{"compound": "PaC", "space_group": "Fm3̄m", "method": "GGA-PBEsol", "unit-cell parameter a [Å]": 5.030, "mass density [g/cc]": 12.68, "avg. NN distance r_NN [Å]": 2.515, "experiment": "a = 5.061 Å (NaCl type)"}
{"compound": "GdAgGe", "space_group": "P6̄2m", "system": "+0.8% isotropic strain within the (0001) plane", "method": "GGA-PBEsol", "unit-cell parameter a [Å]": 7.140, "cell length c [Å]": 4.181, "mass density [g/cc]": 9.115, "avg. NN distance r_NN [Å]": 2.811, "smallest first-neighbour distance of silver [Å]": 2.728, "maximum distance from Ag to its first-shell neighbors [Å]": 3.328, "experiment": "unstrained GdAgGe (P-62m): a = 7.154, c = 4.237 Å (single crystal, single-crystal X-ray diffraction)"}
{"compound": "Zr₂VCN₂", "space_group": "P3̄m1", "method": "GGA-PBE", "remark": "doubtful", "unit-cell parameter a [Å]": 3.197, "cell length c [Å]": 7.654, "mass density [g/cc]": 6.702, "avg. NN distance r_NN [Å]": 2.222}
{"compound": "Li2AgSn", "space_group": "Fm-3m", "method": "LDA", "unit-cell parameter a [Å]": 6.307, "mass density [g/cc]": 6.367, "avg. NN distance r_NN [Å]": 2.731, "experiment": "a = 6.565 Å (diffraction)"}
{"compound": "HfGeSi₂O₈", "space_group": "Pmmm", "system": "+3.6% uniaxial deformation along [100]", "method": "GGA-PBE", "unit-cell parameter a [Å]": 2.984, "cell length b [Å]": 6.325, "cell length c [Å]": 6.282, "mass density [g/cc]": 6.096, "avg. NN distance r_NN [Å]": 1.870, "smallest first-neighbour distance of germanium [Å]": 1.810}
{"compound": "Na₂FeO₄", "space_group": "Cmcm", "system": "-0.8% isotropic strain within the (001) plane", "method": "GGA-PBE", "unit-cell parameter a [Å]": 5.856, "cell length b [Å]": 9.273, "cell length c [Å]": 7.252, "mass density [g/cc]": 2.797, "avg. NN distance r_NN [Å]": 1.857, "smallest first-neighbour distance of iron [Å]": 1.643, "experiment": "Na2FeO4 (Cmcm): a = 5.675, b = 9.349, c = 7.16 Å (powder, diffraction cell quoted from ICSD 50478, on the paper's own axes)"}
{"compound": "GaVC₂", "space_group": "P3m1", "system": "+4.5% uniaxial deformation along [0001]", "method": "GGA-PBEsol", "unit-cell parameter a [Å]": 3.341, "cell length c [Å]": 9.764, "mass density [g/cc]": 5.092, "avg. NN distance r_NN [Å]": 1.926, "smallest first-neighbour distance of gallium [Å]": 1.978, "maximum distance from Ga to its first-shell neighbors [Å]": 2.061}
{"compound": "rammelsbergite (NiAs₂)", "space_group": "Pnnm", "method": "GGA-PBEsol", "unit-cell parameter a [Å]": 4.728, "cell length b [Å]": 5.753, "cell length c [Å]": 3.527, "mass density [g/cc]": 7.219, "avg. NN distance r_NN [Å]": 2.329, "smallest first-neighbour distance of nickel [Å]": 2.329, "experiment": "a = 4.758, b = 5.795, c = 3.544 Å (diffraction, on the paper's own axes), density 7.088 g/cm³ (rammelsbergite, 299 K, X-ray cell volume)"}